Calculated properties

In₂S₃ (R3̄m, No. 166), in the Sb₂S₃ lattice / PBE+D3(BJ) / G_H 16.28 GPa / E_Hill 39.61 GPa / c11 93.45 GPa / c12 34.69 GPa / c13 5.56 GPa
L12 NbRu₃ / PET-OMat-S (machine-learned potential) / G_H 114.8 GPa / E_Hill 298.5 GPa / c11 347.6 GPa / c12 200.5 GPa / c44 154.7 GPa / Poisson's ratio ν_H in the Hill approximation 0.301
Mg₂PdZn (P4/mmm, No. 123) / PET-OMat-S (machine-learned potential) / G_H 27.26 GPa / E_Hill 71.71 GPa / c11 78.67 GPa / c12 62.17 GPa / c13 56.69 GPa / c33 75.33 GPa
B2 ScRh (Pm3̄m, No. 221) / DFT-LDA / G_H 58.12 GPa / E_Hill 156.2 GPa / c11 237.8 GPa / c12 131.0 GPa / c44 61.50 GPa / Poisson's ratio ν_H in the Hill approximation 0.344
ZnHgSeTe (R3m) / MACE-MPA-0 (machine-learned potential) / G_H 15.51 GPa / E_Hill 41.29 GPa / c11 63.58 GPa / c12 29.87 GPa / c13 25.30 GPa / c33 79.77 GPa
zinc-blende GaP (F4̄3m, No. 216) / PBE+D3(BJ) / G_H 53.13 GPa / E_Hill 131.2 GPa / c11 131.7 GPa / c12 57.97 GPa / c44 67.90 GPa [measured: shear modulus 55.3 GPa (isotropic average of measured elastic constants), Young's modulus 142.9 GPa (zincblende, isotropic polycrystal average), C11 140.5 GPa (zinc blende, 300 K), C12 62.03 GPa (zinc blende, 300 K), C44 70.47 GPa (single crystal, 300 K)]
In2GaAlSe6 (Cm) / MACE-MPA-0 (machine-learned potential) / G_H 17.16 GPa / E_Hill 45.77 GPa / Poisson's ratio ν_H in the Hill approximation 0.334 / polycrystalline P-wave velocity 3.626 km/s / isotropic aggregate V_S 1.812 km/s / θ_D from the mean sound velocity 205.8 K
ordered Sn₀.₅Si₁.₅GeC (Cmm2, No. 35) / PET-MAD-S 1.6 (machine-learned potential) (remark: doubtful: it relaxed to a cell whose proportions differ from the given one's by over 8%) / G_H 57.99 GPa / E_Hill 148.6 GPa / Poisson's ratio ν_H in the Hill approximation 0.281 / polycrystalline P-wave velocity 6.346 km/s / isotropic aggregate V_S 3.503 km/s / θ_D from the mean sound velocity 457.9 K
ordered GeS₀.₅Se₀.₅ (R3̄m, No. 166) / PET-MAD-S 1.6 (machine-learned potential) / G_H 35.81 GPa / E_Hill 88.96 GPa / c11 102.9 GPa / c12 26.95 GPa / c13 42.63 GPa / c33 86.69 GPa
In₃Al₂NP₄ (R3m, No. 160) / GFN1-xTB (tight binding) / G_H 26.68 GPa / E_Hill 70.93 GPa / c11 111.9 GPa / c12 52.23 GPa / c13 44.28 GPa / c33 118.8 GPa
ordered Sc₀.₆In₀.₄N (Immm, No. 71) / PET-OMat-S (machine-learned potential) / G_H 114.4 GPa / E_Hill 282.9 GPa
δ-NbN / PET-OMat-S (machine-learned potential) / G_H 69.31 GPa / E_Hill 191.5 GPa / total energy with respect to the P63/mmc structure 171.0 meV atom⁻¹ / Poisson's ratio ν_H in the Hill approximation 0.381 / polycrystalline P-wave velocity 6.708 km/s / isotropic aggregate V_S 2.938 km/s [measured: shear modulus 165 GPa (Voigt average of elastic constants measured by neutron scattering), Young's modulus 360 GPa (cubic, 298 K), Poisson's ratio 0.26 (sound velocity); NbN (hexagonal epsilon-NbN, P63/mmc): longitudinal speed of sound 8.77 km/s (ceramic, 300 K, ultrasonic interferometry), transverse speed of sound 4.91 km/s (ceramic, 300 K, ultrasonic interferometry)]
Li₂TaSbO₆ (P4/m, No. 83) / SevenNet-l3i5 (machine-learned potential) / G_H 94.10 GPa / E_Hill 231.9 GPa / c11 230.9 GPa / c12 116.3 GPa / c13 48.98 GPa / c33 425.0 GPa
MnFe₂PdNi₈ (Pmmm, No. 47) / MACE-MPA-0 (machine-learned potential) / G_H 96.69 GPa / E_Hill 248.6 GPa / Poisson's ratio ν_H in the Hill approximation 0.286 / polycrystalline P-wave velocity 6.053 km/s / isotropic aggregate V_S 3.315 km/s / θ_D from the mean sound velocity 485.0 K
zinc-blende ZnSe (F-43m) / Stillinger-Weber (force field) / G_H 26.92 GPa / E_Hill 70.61 GPa / c11 92.64 GPa / c12 47.45 GPa / c44 30.25 GPa [measured: shear modulus 28.9 GPa (polycrystal, ultrasonic pulse-echo overlap), Young's modulus 68.9 GPa (CVD material), C11 89.5 GPa (cubic, single crystal, 300 K, ultrasonic), C12 48.81 GPa (cubic, single crystal, 298 K, constant E), C44 39.2 GPa (zinc blende)]
MgVHg6 (P-6m2) / PET-OMat-S (machine-learned potential) (remark: doubtful: it relaxed to a cell whose proportions differ from the given one's by over 8%) / G_H 7.82 GPa / E_Hill 22.08 GPa / c11 45.67 GPa / c12 35.40 GPa / c13 40.90 GPa / c33 67.40 GPa
VW₂N₃ (R32, No. 155), R32 chemical order, 58% hetero-pairs / PET-OMAD-S (machine-learned potential) / G_H 159.2 GPa / E_Hill 414.8 GPa / c11 545.1 GPa / c12 213.5 GPa / c13 253.9 GPa / c33 633.5 GPa
KBiHf₂O₆ (Amm2, No. 38) / MACE-MPA-0 (machine-learned potential) / G_H 70.31 GPa / E_Hill 179.7 GPa / Poisson's ratio ν_H in the Hill approximation 0.278 / polycrystalline P-wave velocity 5.335 km/s / isotropic aggregate V_S 2.961 km/s / θ_D from the mean sound velocity 402.5 K
Sr₂ZrRuO₆ (C2/m, No. 12) / MACE-MPA-0 (machine-learned potential) / G_H 54.32 GPa / E_Hill 145.8 GPa / Poisson's ratio ν_H in the Hill approximation 0.342 / polycrystalline P-wave velocity 6.294 km/s / isotropic aggregate V_S 3.084 km/s / θ_D from the mean sound velocity 433.4 K
ZrO₂ (P4₂/nmc, No. 137) / DFT (PBE) / G_H 46.43 GPa / E_Hill 127.5 GPa / c11 339.6 GPa / c12 209.2 GPa / c13 52.31 GPa [measured: Young's modulus 210 GPa (tetragonal, ceramic, Y2O3-stabilised (Y-TZP)); ZrO2 (monoclinic, P21/c): shear modulus 96.5 GPa]
B3 AlSb / DFT (PBE) / G_H 28.75 GPa / E_Hill 72.24 GPa / c11 76.47 GPa / c12 35.93 GPa / c44 36.33 GPa [measured: shear modulus 31.9 GPa, Young's modulus 79.4 GPa (zincblende, isotropic polycrystal average), C11 88 GPa, C12 44.2 GPa (ZnS type, single crystal, adiabatic), C44 40.76 GPa (single crystal, 298 K)]
ordered SnS₁.₂₅Se₀.₇₅ (Pm, No. 6), Pm chemical order, 50% hetero-pairs / MACE-MPA-0+D3(BJ) (machine-learned potential) / G_H 23.56 GPa / E_Hill 58.25 GPa / Poisson's ratio ν_H in the Hill approximation 0.236
zinc-blende CdSe (F4̄3m, No. 216), in the HgSe lattice / DFT (PBE) / G_H 15.30 GPa / E_Hill 40.57 GPa / c11 51.23 GPa / c12 32.59 GPa / c44 21.33 GPa [measured: CdSe (F-43m): Young's modulus 53 GPa (film, on GaSb (211)B substrate, nanoindentation); unstrained CdSe (P63mc): shear modulus 15.3 GPa]
rock-salt CsF (Fm3̄m, No. 225) / PBE+SOC / G_H 11.85 GPa / E_Hill 30.62 GPa / c11 46.30 GPa / c12 13.71 GPa / c44 9.55 GPa [measured: shear modulus 9.61 GPa (NaCl structure, polycrystal, 298 K, Voigt-Reuss-Hill average of single-crystal constants, from single-crystal elastic constants), Young's modulus 25.41 GPa (NaCl structure, polycrystal, 298 K, Voigt-Reuss-Hill average of single-crystal constants, from single-crystal elastic constants), C11 50.8 GPa (300 K), C12 13.8 GPa (NaCl structure, single crystal, 298 K, adiabatic, ultrasonic), C44 7.58 GPa (rocksalt)]
K₂AgGaF₆ (Fm3̄m, No. 225) / PET-OMat-S+D3(BJ) (machine-learned potential) / G_H 13.27 GPa / E_Hill 36.65 GPa / c11 86.82 GPa / c12 33.79 GPa / c44 8.01 GPa / Poisson's ratio ν_H in the Hill approximation 0.381
3R-MoS₂ (R3m, No. 160) / DFT-LDA / G_H 48.41 GPa / E_Hill 117.2 GPa / c11 248.7 GPa / c12 64.35 GPa / c13 19.59 GPa [measured: MoS2 (phase not stated): Young's modulus 270 GPa (2D material)]
ordered Ba₀.₅Sr₀.₅VO₃ (P6̄m2, No. 187) / CHGNet 0.3.0 (machine-learned potential) / G_H 16.74 GPa / E_Hill 46.25 GPa / c11 107.1 GPa / c12 52.75 GPa / c13 30.52 GPa / c33 143.8 GPa
antiperovskite Ti3InC (Pm-3m) / MACE-MPA-0 (machine-learned potential) / G_H 76.57 GPa / E_Hill 190.1 GPa / c11 210.3 GPa / c12 78.57 GPa / c44 84.67 GPa / Poisson's ratio ν_H in the Hill approximation 0.241
ordered Ga₀.₅Al₀.₅P (P3m1, No. 156) / GFN1-xTB (tight binding) / G_H 36.51 GPa / E_Hill 92.99 GPa / c11 121.9 GPa / c12 48.12 GPa / c13 32.53 GPa / c33 145.8 GPa
PtCrO₂ (C2/m, No. 12) / PET-OMat-S (machine-learned potential) (remark: doubtful) / G_H 83.66 GPa / E_Hill 217.7 GPa / highest Gamma-point phonon wavenumber of the calculated cell 699.2 cm^-1 / Poisson's ratio ν_H in the Hill approximation 0.301 / polycrystalline P-wave velocity 5.458 km/s / isotropic aggregate V_S 2.912 km/s
TiMoGeSi₃ (Amm2, No. 38) / PET-OMat-S (machine-learned potential) / G_H 107.8 GPa / E_Hill 263.0 GPa / Poisson's ratio ν_H in the Hill approximation 0.220 / polycrystalline P-wave velocity 7.180 km/s / isotropic aggregate V_S 4.301 km/s / θ_D from the mean sound velocity 583.9 K
SrCaAsBr (P4/mmm, No. 123) / DFT (PBEsol) (remark: doubtful) / G_H 23.51 GPa / E_Hill 59.17 GPa / Poisson's ratio ν_H in the Hill approximation 0.258 / polycrystalline P-wave velocity 4.183 km/s / isotropic aggregate V_S 2.388 km/s / θ_D from the mean sound velocity 258.8 K